First-principles data

[r2SCAN0] AlPSSe₃ (P1): computed largest eigenvalue gap in the neighborhood of the Fermi level = 3.467 eV, computed energy separation between the highest filled and lowest empty states = 3.467 eV
[DFT-LDA] SnHf₂S₅Se, indium substituting for hafnium (In_Hf) (next to 6 S) in a sheet, substituted fraction x = 1/6: computed largest eigenvalue gap in the neighborhood of the Fermi level = 0.646 eV, computed energy separation between the highest filled and lowest empty states = 0.000 eV
[HSE06 hybrid DFT] InK₆Te₄Cl (P6₃mc), bismuth substituting for tellurium (Bi_Te) (4-fold site), substituted fraction x = 1/16: computed largest eigenvalue gap in the neighborhood of the Fermi level = 1.203 eV, computed energy separation between the highest filled and lowest empty states = 0.865 eV, net spin magnetisation per cell = 1 μB, maximum atom-resolved spin moment = 0.362 μB
[r2SCANh] cadmium chromium sulfide (CdCr₂S₄) (I4₁/amd): computed largest eigenvalue gap in the neighborhood of the Fermi level = 1.980 eV, computed energy separation between the highest filled and lowest empty states = 1.980 eV, maximum atom-resolved spin moment = 3.111 μB [expt.: CdCr2S4 (normal cubic spinel, Fd-3m): ordered moment 3 μB (single crystal, for Cr, 2 K, SQUID magnetometry); CdCr2S4 (spinel, Fd-3m): optical gap 1.57 eV (optical measurements)]
[r2SCAN+D3(BJ)-ATM] strontium bismuth oxide (SrBi₂O₄) (C2/m), calcium substituting for bismuth (Ca_Bi) (site 2 of 2), substituted fraction x = 1/8: computed largest eigenvalue gap in the neighborhood of the Fermi level = 2.093 eV, computed energy separation between the highest filled and lowest empty states = 0.600 eV
[GGA-PBEsol] Cu2ZnSiS4 (Pmn21), In substituting for Si, 1 in 4: computed largest eigenvalue gap in the neighborhood of the Fermi level = 1.241 eV, computed energy separation between the highest filled and lowest empty states = 0.000 eV [expt.: undoped Cu2ZnSiS4 (wurtz-stannite, Pmn21): band gap 2.97 eV (300 K, indirect)]
[HSE06 hybrid DFT] lanthanum lutetium oxide (La₃LuO₆) (R3̄), nitrogen substituting for oxygen (N_O) (site 1 of 2), substituted fraction x = 1/24: computed largest eigenvalue gap in the neighborhood of the Fermi level = 2.356 eV, computed energy separation between the highest filled and lowest empty states = 2.356 eV, net spin magnetisation per cell = 1 μB, maximum atom-resolved spin moment = 0.770 μB
[HSE06 hybrid DFT] CdBeGeO₄ (I4̄), boron substituting for beryllium (B_Be), substituted fraction x = 1/5: computed largest eigenvalue gap in the neighborhood of the Fermi level = 3.897 eV, computed energy separation between the highest filled and lowest empty states = 0.000 eV